Simulation summary

PdGeS in Pca2_1, no. 29, +0.75% biaxial strain in the (010) plane / mBJ / strong optical absorption onset E_onset at 10 μm⁻¹: 1.054 eV / reflectivity R(λ = 589 nm): 52.59 % / index of refraction at 589 nm: 4.903 / 589 nm extinction coefficient: 2.554 / index of refraction at 193 nm: 1.436 / 193 nm extinction coefficient: 1.732
RbBrI6 in R-3m, no. 166 / HSE06 / strong optical absorption onset E_onset at 10 μm⁻¹: 2.313 eV / reflectivity R(λ = 589 nm): 27.52 % / index of refraction at 193 nm: 2.191 / 193 nm extinction coefficient: 0.222
8H-SiC / CAM-B3LYP / strong optical absorption onset E_onset at 10 μm⁻¹: 8.642 eV / reflectivity R(λ = 589 nm): 14.20 % / index of refraction at 589 nm: 2.209 / 589 nm extinction coefficient: 0.000 / index of refraction at 193 nm: 2.522 / 193 nm extinction coefficient: 0.000 [experiment: SiC (phase not stated): refractive index 2.55]
Ba2Sc2O5 in Pbam, no. 55, at 4 GPa / PBEsol / strong optical absorption onset E_onset at 10 μm⁻¹: 4.402 eV / reflectivity R(λ = 589 nm): 15.10 % / index of refraction at 589 nm: 2.271 / 589 nm extinction coefficient: 0.000 / index of refraction at 193 nm: 2.314 / 193 nm extinction coefficient: 1.220
Cu3NbSe3Te in R3m / HSE06 / strong optical absorption onset E_onset at 10 μm⁻¹: 2.879 eV / reflectivity R(λ = 589 nm): 24.04 % / index of refraction at 589 nm: 2.924 / 589 nm extinction coefficient: 0.000 / index of refraction at 193 nm: 2.128 / 193 nm extinction coefficient: 0.942
Mg2Hg5S5Se2 in Cm, no. 8 / r²SCAN / strong optical absorption onset E_onset at 10 μm⁻¹: 2.000 eV / reflectivity R(λ = 589 nm): 23.98 % / index of refraction at 589 nm: 2.818 / 589 nm extinction coefficient: 0.501 / index of refraction at 193 nm: 2.239 / 193 nm extinction coefficient: 1.333
KBa2O6Br in R-3, no. 148, on the lattice of KBa2O6I / r²SCAN / strong optical absorption onset E_onset at 10 μm⁻¹: 3.352 eV / reflectivity R(λ = 589 nm): 11.54 % / index of refraction at 589 nm: 2.029 / 589 nm extinction coefficient: 0.011 / index of refraction at 193 nm: 2.427 / 193 nm extinction coefficient: 0.329
Cs4Ge2Cl4IBr3 in Amm2 / rSCAN (remark: doubtful: the k-mesh, or the interpolation on it, may be too coarse) / strong optical absorption onset E_onset at 10 μm⁻¹: 2.137 eV / reflectivity R(λ = 589 nm): 20.62 % / index of refraction at 589 nm: 2.601 / 589 nm extinction coefficient: 0.373
PbZn7S7Se in P3m1 / SCAN / strong optical absorption onset E_onset at 10 μm⁻¹: 2.635 eV / reflectivity R(λ = 589 nm): 23.03 % / index of refraction at 589 nm: 2.842 / 589 nm extinction coefficient: 0.090 / index of refraction at 193 nm: 2.543 / 193 nm extinction coefficient: 2.004
CN2OSe2 in P2_12_12_1, no. 19 / r²SCAN+D3(BJ) / strong optical absorption onset E_onset at 10 μm⁻¹: 1.814 eV / reflectivity R(λ = 589 nm): 33.16 % / index of refraction at 589 nm: 2.875 / 589 nm extinction coefficient: 1.480 / index of refraction at 193 nm: 1.725 / 193 nm extinction coefficient: 0.562
In4Al2P3As3 in P3m1, no. 156 / r²SCAN / strong optical absorption onset E_onset at 10 μm⁻¹: 2.603 eV / reflectivity R(λ = 589 nm): 30.81 % / index of refraction at 589 nm: 3.485 / 589 nm extinction coefficient: 0.174 / index of refraction at 193 nm: 1.324 / 193 nm extinction coefficient: 2.582
Cs3GaF6 in I4/mmm, no. 139 / PBEsol / strong optical absorption onset E_onset at 10 μm⁻¹: 7.037 eV / reflectivity R(λ = 589 nm): 5.204 % / index of refraction at 589 nm: 1.591 / 589 nm extinction coefficient: 0.000 / index of refraction at 193 nm: 1.852 / 193 nm extinction coefficient: 0.086
Na2SnCl4I2 in I4/mmm, no. 139 / evGW0@r²SCAN / strong optical absorption onset E_onset at 10 μm⁻¹: 5.312 eV / reflectivity R(λ = 589 nm): 7.679 % / index of refraction at 589 nm: 1.767 / 589 nm extinction coefficient: 0.000 / index of refraction at 193 nm: 1.901 / 193 nm extinction coefficient: 0.088
BaCaAl4O8 in Pm, no. 6, -2.25% biaxial strain in the (100) plane, other dimensions held / r²SCAN / strong optical absorption onset E_onset at 10 μm⁻¹: 6.037 eV / reflectivity R(λ = 589 nm): 8.433 % / index of refraction at 589 nm: 1.819 / 589 nm extinction coefficient: 0.000 / index of refraction at 193 nm: 2.136 / 193 nm extinction coefficient: 0.244
cubic SrTiO3, +4.5% shear strain between [001] and [110] / SOGGA11-X / strong optical absorption onset E_onset at 10 μm⁻¹: 6.012 eV / reflectivity R(λ = 589 nm): 12.03 % / index of refraction at 589 nm: 2.062 / 589 nm extinction coefficient: 0.000 / index of refraction at 193 nm: 2.818 / 193 nm extinction coefficient: 0.440 [experiment: unstrained SrTiO3 (Pm-3m): refractive index 2.4254 (at 560 nm, 293 K)]
HgMgTe2 in P3m1, no. 156 / HSE06 / strong optical absorption onset E_onset at 10 μm⁻¹: 2.023 eV / reflectivity R(λ = 589 nm): 27.26 % / index of refraction at 589 nm: 3.087 / 589 nm extinction coefficient: 0.523 / index of refraction at 193 nm: 1.818 / 193 nm extinction coefficient: 2.434
Sc4P2SbAsO16 in Immm, no. 71 / HSE06 / strong optical absorption onset E_onset at 10 μm⁻¹: 6.153 eV / reflectivity R(λ = 589 nm): 10.80 % / index of refraction at 589 nm: 1.979 / 589 nm extinction coefficient: 0.000 / index of refraction at 193 nm: 2.567 / 193 nm extinction coefficient: 0.268
RbMgBiCl6 in P312, no. 149, at 3 GPa / HSE06 / strong optical absorption onset E_onset at 10 μm⁻¹: 5.130 eV / reflectivity R(λ = 589 nm): 8.885 % / index of refraction at 589 nm: 1.849 / 589 nm extinction coefficient: 0.000 / index of refraction at 193 nm: 2.482 / 193 nm extinction coefficient: 0.648
RhSnTe in P21/c / HSE06 / strong optical absorption onset E_onset at 10 μm⁻¹: 1.120 eV / reflectivity R(λ = 589 nm): 48.68 % / index of refraction at 589 nm: 4.701 / 589 nm extinction coefficient: 2.035 / index of refraction at 193 nm: 1.320 / 193 nm extinction coefficient: 2.378
Y2InGa2N5 in I4mm, no. 107, on the lattice of Sc2InGa2N5 / PBEsol / strong optical absorption onset E_onset at 10 μm⁻¹: 2.670 eV / reflectivity R(λ = 589 nm): 28.70 % / index of refraction at 589 nm: 3.271 / 589 nm extinction coefficient: 0.332 / index of refraction at 193 nm: 2.213 / 193 nm extinction coefficient: 1.867
SrLa2PbO6 in R-3, no. 148, on the lattice of CaLa2PbO6 / r²SCAN / strong optical absorption onset E_onset at 10 μm⁻¹: 4.129 eV / reflectivity R(λ = 589 nm): 13.27 % / index of refraction at 589 nm: 2.146 / 589 nm extinction coefficient: 0.000 / index of refraction at 193 nm: 2.651 / 193 nm extinction coefficient: 0.995
Ca5B3O9F in Cm, no. 8 / PBEsol / strong optical absorption onset E_onset at 10 μm⁻¹: 6.179 eV / reflectivity R(λ = 589 nm): 7.987 % / index of refraction at 589 nm: 1.788 / 589 nm extinction coefficient: 0.000 / index of refraction at 193 nm: 2.408 / 193 nm extinction coefficient: 0.274
Rb2SnH5F in I4mm, no. 107, +1.5% uniaxial strain along [100] / DD-r²SCANH / strong optical absorption onset E_onset at 10 μm⁻¹: 7.002 eV / reflectivity R(λ = 589 nm): 5.346 % / index of refraction at 589 nm: 1.601 / 589 nm extinction coefficient: 0.000 / index of refraction at 193 nm: 1.911 / 193 nm extinction coefficient: 0.065
MnSe in P-3m1, no. 164 / TPSSh / strong optical absorption onset E_onset at 10 μm⁻¹: 2.908 eV / reflectivity R(λ = 589 nm): 21.77 % / index of refraction at 589 nm: 2.749 / 589 nm extinction coefficient: 0.000 / index of refraction at 193 nm: 2.198 / 193 nm extinction coefficient: 1.176 [experiment: MnSe (Fm-3m): refractive index 3.12 (at 589 nm)]